MACE-MPA-0 (machine-learned potential) gives Se substituting for Bi in BaMn2Bi2 (space group I4/mmm) (1 in 10) (remark: not the ground state) a substitutional energy of -1.2 eV.
HSE06 hybrid DFT gives a neutral In-on-Nb antisite defect (site 2 of 2) in hexagonal InNiNb4C2 (space group P-6m2, No. 187) (32-atom cell, from the pure elements) (remark: doubtful: it includes the strain energy of another functional's geometry) a formation enthalpy of 2.5 eV.
HSE06 hybrid DFT predicts that the (100) surface of CdZn2SSe2 (space group I-4m2) (10.0 Å film) has an IP of 6.2 eV.
PBEsol+SOC gives gamma′-trinickel aluminide (311) (space group Pm-3m, No. 221) (4.2 Å film) a magnetic moment of 0.1 μ_B/atom.
r2SCAN meta-GGA predicts that trigonal Cu2BaGeS4 (space group P3121, No. 152) has a computed largest E_g near the Fermi energy of 1.456 eV and a computed HOMO-LUMO gap of 1.456 eV. In the lab, it shows a band gap of 2.47 eV (powder).
r2SCAN+D3(BJ) gives an Ag atom occupying a Zn lattice site (6-fold site) in tetragonal dizinc titanate (1 in 8) a net spin magnetisation per cell of 1 μB and a largest atomic spin magnetic moment of 0.460 μB.
DFT (PBEsol) gives a neutral Mo-on-Pt antisite defect in tetragonal PtRhMo2 (space group P4/mmm, No. 123) (32-atom cell, from the pure elements) a formation enthalpy of 1.4 eV.
r2SCAN meta-GGA gives a (311) slab of cubic NiSi2 (nickel disilicide) (space group Fm-3m, No. 225) (9.8 Å film) a vacuum work function of 5.1 eV. As measured, NiSi2 (Fm-3m) has a work function of 5.03 eV.
vdW-DF2 gives a Ti atom occupying a Zr lattice site (site 2 of 2) in triclinic Zr3Sc2CaN6 (space group P-1, No. 2) (1 in 9) a DOS within ~0.4 eV of E_F of 0.228 states/eV per atom.
r2SCAN meta-GGA gives a Si atom occupying a Cd lattice site in chalcopyrite cadmium germanium diphosphide (1 in 10) an a-axis lattice constant of 5.759 Å, a lattice parameter c of 10.75 Å, a mean distance between the dopant and its 4 nearest neighbours of 2.299 Å and a relative variation of the volume per atom of -0.796 %.
r2SCAN+SOC predicts that tetragonal ZnAgTi4 (110) (space group P4/mmm, No. 123) (4.2 Å film) has a vacuum work function of 4.1 eV.
HSE06 hybrid DFT gives a Nb atom occupying a Hf lattice site in rhombohedral Ti2ZrHfN4 (space group R-3m, No. 166) (1 in 4) a DOS within ~0.4 eV of E_F of 0.311 states/eV per atom.
BLYP gives a neutral missing N atom (next to 3 Hf and 3 Zr) in monoclinic ZrHf3C3N (space group Cm, No. 8) (48-atom cell) a DOS within ~0.4 eV of E_F of 0.167 states/eV per atom.
rVV10 gives Cr substituting for Nb (next to 6 S) in Nb2Pt3S6Se4 (space group P3m1) (1 in 6) a DOS within ~0.4 eV of E_F of 0.337 states/eV per atom, a spin polarisation near the Fermi level of -10.15 % and a largest atomic spin magnetic moment of 2.566 μB.
r2SCAN0 gives a neutral missing As atom (site 5 of 5) in rhombohedral In8P3As5 (space group R3m, No. 160) (48-atom cell) (remark: doubtful) a computed largest E_g near the Fermi energy of 0.242 eV and a net spin magnetisation per cell of 1 μB.
DFT (PBEsol) gives tetragonal Mn2Ge (space group I4/mmm, No. 139) a DOS within ~0.4 eV of E_F of 0.994 states/eV per atom, a spin polarisation near the Fermi level of 17.75 % and a largest atomic spin magnetic moment of 2.314 μB.
DFT (PBEsol) gives rhombohedral ZnHf2C (11-20) (space group R-3m, No. 166) (4.9 Å film) a DOS within ~0.2 eV of E_F of 0.945 states/eV per atom.
DFT (PBEsol) gives the (100) surface of Au3Cu7 (space group C2/m) (13.3 Å film) a surface energy γ of 1.6 J/m^2.
r2SCAN meta-GGA gives tetragonal In2Ni9La (100) (space group P4/mbm, No. 127) (4.1 Å film) a magnetic moment of 0.4 μ_B/atom.
r2SCAN meta-GGA predicts that hexagonal Ag3Pt2Sc3 (10-10) (space group P-62m, No. 189) (6.3 Å film) (remark: doubtful) has a DOS within ~0.2 eV of E_F of 0.723 states/eV per atom.
DFT-LDA gives a neutral missing Pt atom (site 2 of 3) in monoclinic AgPt2Se4 (space group P2/m, No. 10) (28-atom cell, from the pure elements) (remark: doubtful: it includes the strain energy of another functional's geometry) a formation enthalpy of 2.1 eV.
PET-OMAD-S (machine-learned potential) gives the (110) surface of Y3Au2Zn (space group P4/mmm) (5.0 Å film) a surface energy γ of 1.0 J/m^2.
rev-vdW-DF2 predicts that a Si atom occupying a C lattice site (site 3 of 3) in rhombohedral W2NbTaC3 (space group R3m, No. 160) (1 in 12) has a DOS within ~0.4 eV of E_F of 0.440 states/eV per atom.
r2SCAN meta-GGA gives a Re atom occupying a Sr lattice site (6-fold site) in tetragonal Sr3SiO5 (strontium oxyorthosilicate) (space group P4/ncc, No. 130) (1 in 12) a substitutional energy of 7.7 eV.